DFT results

At the DFT (r2SCAN) level, Sc3GaAl2N6 in Amm2 shows a computed VBM–CBM gap of 1.98 eV.

According to DFT (r2SCAN), Cu2Ti3TeP6O24 in R3 has a computed VBM–CBM gap of 0.68 eV.

At the DFT (PBE) level, Ti2CN in No. 123 shows an electronic DOS g(EF) of 0.320 states/eV per atom and an average Fermi velocity of 5.940 10⁵ m/s.

At the DFT (PBEsol) level, Ru4Pt2NiAl7 in No. 99 (under uniaxial strain of -2.4% in the [110] direction, other dimensions fixed) shows a density of states N(E) averaged over approximately EF ± 0.4 eV of 0.440 states/eV per atom, a strain energy per atom of 9.304 meV atom⁻¹ and a uniaxial stress σ (positive in tension) of -9.525 GPa.

At the PBE0 level, Al4SbAs3 in P-43m (+2.25% biaxial strain in the (001) plane, other dimensions held) shows a computed VBM–CBM gap of 2.02 eV.

At the HSE06@PBE level, Ruddlesden-Popper barium orthoplumbate in No. 139 (at 10 gigapascals) shows a computed VBM–CBM gap of 2.61 eV. Experimentally, Ba2PbO4 (I4/mmm) at ambient pressure has a band gap of 1.45 eV (powder, diffuse reflectance).

According to DFT (LDA), HfSn2GeO8 in No. 35 (under uniaxial strain of +3% in the [100] direction, other dimensions fixed) (remark: doubtful) has a strain energy per atom of 12.41 meV atom⁻¹.

According to DFT (LDA), Nb2WMoSi8 in No. 35 has a density of states N(E) averaged over approximately EF ± 0.4 eV of 0.267 states/eV per atom.

At the GFN1-xTB (tight binding) level, hexagonal-diamond Ge in P63/mmc (+4.5% shear strain between [1-100] and [0001]) (remark: without LO-TO splitting) shows a top zone-centre optical mode of 234 cm^-1. As measured, unstrained Ge (4-layer polytype, P63/mmc) has a highest zone-centre phonon of 299 cm⁻¹ (powder, Raman).

According to MACE-MPA-0 (machine-learned potential), Fe2Co3PdNi2 in Pmm2 (+2.4% shear strain between [001] and [010]) has a strain energy per atom of 2.479 meV atom⁻¹ and a tangential stress of 2.777 GPa.

According to rVV10, H2MnO2 in No. 12 has a cell parameter a of 5.781 angstrom, a lattice constant b of 3.352 angstrom, a unit-cell parameter c of 4.646 angstrom, a volumetric mass density of 3.282 g/cm^3, a mean nearest-neighbor separation of 1.223 angstrom and a ∠(a, c) of the conventional cell of 90.21 degrees. As measured, H2MnO2 (P-3m1) has a density of 3.26 g/cm³ (298 K).

At the vdW-DF level, CoFe in No. 65 shows a density of states N(E) averaged over approximately EF ± 0.2 eV of 0.858 states/eV per atom, an average Fermi velocity of 3.586 10⁵ m/s, a spin polarisation near the Fermi level of -66.44 % and a maximum spin magnetic moment on a single atom of 2.566 Bohr magnetons. In the lab, CoFe (Pm-3m) shows an ordered moment of 2.9 μB (for Fe).